DFT results

When NaCl-type ILi is calculated with PBE, the bulk modulus B0 is 20 GPa. In experiments on it, the bulk modulus is 17.1 GPa (NaCl structure, 298 K, adiabatic).

When helvite (Be3Mn4O12SSi3) is calculated with vdW-DF3-opt2, the bulk modulus B0 is 117 GPa. Experiment gives it a bulk modulus of 111 GPa (helvite, single crystal, single-crystal compression).

We ran PBE on defect chalcopyrite HgIn2Te4 [I-4] and found that its lattice parameter a is 6.410 angstrom and its cell parameter along the c axis is 12.692 angstrom. Measurements on it find a = 6.186, c = 12.37 Å (defect chalcopyrite (uncertain), 298 K).

When δ-NbNi3 is calculated with vdW-DF-cx, the formation energy from the elements is -0.33 eV atom⁻¹. When it is measured, the formation enthalpy is -130 kJ/mol (give or take 0.049, by calorimetry).

We ran r2SCAN+U with independent particles and G0W0's gap, at 589 nm on spinel CoCr2O4 (geometry optimized at the r²SCAN+U level) and found that its refractive index is 2.41 and its refractive index anisotropy (Δn) is 0.000.

When ScNi2 [Fd-3m] is calculated with HSE06, the spin moment at the Sc site is 0.28 Bohr magnetons and the spin moment at the Ni site is 0.29 Bohr magnetons.

We ran HSE06+D3 on monoclinic O4WZn and found that its Debye temperature (ΘD) is 411 K.

We ran HSE06+D3 on Mg2Si [Fm-3m] and found that its TO phonon frequency at Γ is 308 1/cm. Experiment gives it a zone-centre TO phonon of 278 cm⁻¹ (infrared absorption maximum).

We ran PBE0 on Hg2Pt [P4/mmm] and found that its cell volume per atom is 22.3 Å³/atom. In the lab, Hg2Pt (P4/mmm) shows a volume of 21.33 Å³/atom (diffraction).

When GaN is calculated with PBE+D3 (remark: without LO-TO splitting), the highest-frequency Γ mode without LO–TO splitting is 674 1/cm. In experiments on it, the highest zone-centre phonon is 692 cm⁻¹ (300 K, inelastic x-ray scattering).

When InP is calculated with PBEsol, the lattice parameter a is 5.878 angstrom. In experiments on it, a = 5.86 Å (cubic).

We ran revPBE on 3R-AgGaO2 and found that its modulus of elasticity in shear (isotropic) is 44.2 GPa, its polycrystalline Young's modulus E is 119 GPa, its ν (polycrystalline) is 0.342, its elastic tensor component C11 is 204 GPa, its elastic tensor component C12 is 75.7 GPa and its elastic tensor component C13 is 60.0 GPa.

We ran HSE06+D3 on MgNi3C [Pm-3m] and found that its cell volume per atom is 10.4 Å³/atom.

We ran r2SCAN, at 300 K with vibrations on hcp Ru [P63/mmc] and found that its cell volume per atom is 13.6 Å³/atom. Experiment gives it a volume of 13.57 Å³/atom (diffraction).

We ran r2SCAN0 on K2AgIn3Se6 [C2/c] (on the r2SCAN+rVV10 structure) and found that its theoretical minimum direct energy gap is 3.03 eV.

We ran HSE06 on CsCl-type AuCs [Pm-3m] and found that its formation energy from the elements is -0.26 eV atom⁻¹.